Formula & Symmetry & System & Method & Remark & Result & expt. \\
\hline
aluminium trichloride (AlCl3) & C2/m, no. 12 & (001) in-plane biaxial strain of -2% & PBE+D3(BJ) & - & cell length a 5.813 Å; unit cell dimension b 10.06 Å; c 6.178 Å; D$_{calc}$ 2.576 g/cm3; mean nearest-neighbour distance 2.315 Å; shortest bond length from Cl to its first coordination sphere 2.314 Å & AlCl3 (C2/m): a = 5.914, b = 10.234, c = 6.148 Å (diffraction structure refinement, on the paper's own axes); unstrained AlCl3 (D015, C2/m): density 2.44 g/cm³ \\
Mn$_{3}$AlC & Pm-3m & AFM, alternating (111) planes & TPSS & - & magnetization M 0.00 μB/atom & Mn3AlC (Pm-3m): saturation moment per atom 0.756 μB \\
KLaZr$_{2}$O$_{6}$ & Imm2 & - & DFT-PBE & doubtful & hole conductivity effective mass (directional harmonic mean) 4.817 mₑ & - \\
ordered ZnS$_{0.75}$Te$_{0.25}$ & Cm & - & mBJ & doubtful & hole conductivity effective mass (directional harmonic mean) 0.470 mₑ & - \\
Y$_{2}$AuP$_{3}$ & P-6m2 & - & DFT-PBEsol & doubtful & density of states within about 0.2 eV of the Fermi energy 0.403 states/eV per atom & - \\
Ba2TiSnO6 & P4/mmm & +1% biaxial strain in the (001) plane & PET-OMAD-S (machine-learned potential) & - & strain energy per atom 2.537 meV per atom; mean in-plane stress (negative in compression) 2.998 GPa & - \\
CdZnO2 & Pmc21 & +2.25% biaxial strain in the (010) plane, other dimensions held & PET-OMat-S (machine-learned potential) & - & strain energy per atom 9.956 meV per atom; mean in-plane stress (negative in compression) 4.678 GPa & - \\
RuCuAl$_{2}$ & P4/mmm & - & DFT-PBEsol & - & Θ$_{D}$ (elastic) 465.5 K & - \\
Ca$_{3}$Mn$_{2}$Zn$_{2}$P$_{4}$ & C2/m & - & DFT-PBE & - & E$_{f}$ -0.61 eV atom⁻¹ & - \\
yttrium nitride (YN) & P4/nmm & - & PET-MAD-S 1.6 (machine-learned potential) & - & E$_{f}$ -1.49 eV atom⁻¹ & YN (fcc, Fm-3m): formation enthalpy -71.5 kcal/mol (298 K) \\
laurite (ruthenium disulfide) & - & - & AM05 & - & atomic volume 14.6 Å^3/atom & volume 14.72 Å³/atom (diffraction) \\
TiSSe & - & sheet, on the lattice of HfSSe & DFT (LDA) & - & mean nearest-neighbour distance 2.473 Å; geometric thickness (center to center of the outermost atoms) 2.735 Å; avg. NN distance at the Ti site (6 neighbors) 2.502 Å & - \\